Simulation summary

| crystal | symmetry | system | method | theoretical min. direct gap [eV] | lab value |
|---|---|---|---|---|---|
| melilite-type Be<sub>2</sub>Y<sub>2</sub>SiO<sub>7</sub> | - | (100) surface, film 3.6 angstroms in thickness | HISS | 6.036 | - |
| Sr<sub>2</sub>CaO<sub>3</sub> | P-3m1, No. 164 | (10-10) surface, film 9.2 angstroms in thickness | r²SCAN+D4 | 1.650 | - |
| NbCoCuIn | F-43m | - | r²SCAN+rVV10 | 0.740 | - |
| scheelite RbReO<sub>4</sub> | - | - | AM05 | 4.243 | - |
| Li<sub>2</sub>O | - | thin (311)-oriented layer, thickness of about 14 Å, with substitution of the outermost Li by Ag | DFT-r2SCAN | 1.333 | - |
| CsCl2 | C2/m | (010) surface, 9.4 Å film | DFT-PBEsol | 1.925 | - |
| ordered ZnS<sub>0.4</sub>Se<sub>0.2</sub>Te<sub>0.4</sub> | Cm, No. 8 | (010) surface, film 8.1 angstroms in thickness | DFT-HSE06 | 3.004 | - |
| ZrSnO<sub>4</sub> | C2/c, No. 15 | (110) surface, film 9.2 angstroms in thickness | DFT-HSE06 | 4.402 | - |
| ordered In<sub>0.75</sub>Al<sub>0.25</sub>As<sub>0.5</sub>Sb<sub>0.5</sub> | P3m1, No. 156 | (11-20) surface, film 4.4 angstroms in thickness | DFT-HSE06 | 2.251 | - |
| Rb2O | R-3m | - | AM05 | 0.677 | - |
| MgZn<sub>2</sub>O<sub>3</sub> | Pmn2<sub>1</sub>, No. 31 | - | DFT-HSE06 | 2.958 | MgZn2O3 (alloy, P63mc): band gap 3.99 eV (film, optical transmission) |
| SrAuAs | P63/mmc | (11-20) surface, 4.5 Å film | DFT-r2SCAN | 0.998 | - |
| ZnGeN2 | I-42d | - | HSEsol | 2.997 | ZnGeN2 (orthorhombic, Pna21): band gap 3.3 eV |
| Al<sub>2</sub>BAs<sub>3</sub> | Imm2, No. 44 | (010) surface, film 11.4 angstroms in thickness | GW (G0W0@r²SCAN) | 1.876 | - |
| ordered Mg<sub>0.2</sub>Cd<sub>0.2</sub>Zn<sub>0.6</sub>Te | Imm2, No. 44 | (100) surface, film 8.8 angstroms in thickness | HSEsol | 2.532 | - |
| Zn<sub>2</sub>SiO<sub>4</sub> | I-42m, No. 121 | (100) surface, film 11.8 angstroms in thickness | HLE17 | 3.647 | bulk Zn2SiO4 (willemite, R-3): band gap 5.4 eV |
| ordered Sn<sub>0.25</sub>Si<sub>0.25</sub>Ge<sub>0.5</sub> | Pmc2<sub>1</sub>, No. 26 | (010) surface, 14.2 Å layer with hydrogen surface passivation | HISS | 1.189 | - |
| MgPb<sub>2</sub>S<sub>2</sub>Se | P3m1, No. 156 | (11-20) surface, film 10.1 angstroms in thickness | r²SCAN+rVV10 | 1.185 | - |
| HfO<sub>2</sub> | C2/m, No. 12 | (100) surface, film 5.2 angstroms in thickness | DFT (LDA) | 4.036 | bulk HfO2 (monoclinic, P21/c): smallest direct gap 5.61 eV (powder, 300 K, diffuse reflectance) |
| Sr2Zn3O5 | Immm | (010) surface, 4.2 Å film | DFT-HSE06 | 3.405 | - |
| Zn<sub>2</sub>OSe | I-42d, No. 122 | (110) surface, film 5.4 angstroms in thickness | DFT-r2SCAN | 2.021 | - |
| Ag3AuS2 | Ibam | - | DFT (LDA) | 1.174 | - |
| InBr<sub>3</sub> | C2/m, No. 12 | - | GW (G0W0@PBEsol) | 4.398 | - |
| Na<sub>4</sub>InBr<sub>5</sub> | I4/m, No. 87 | - | TM | 2.695 | - |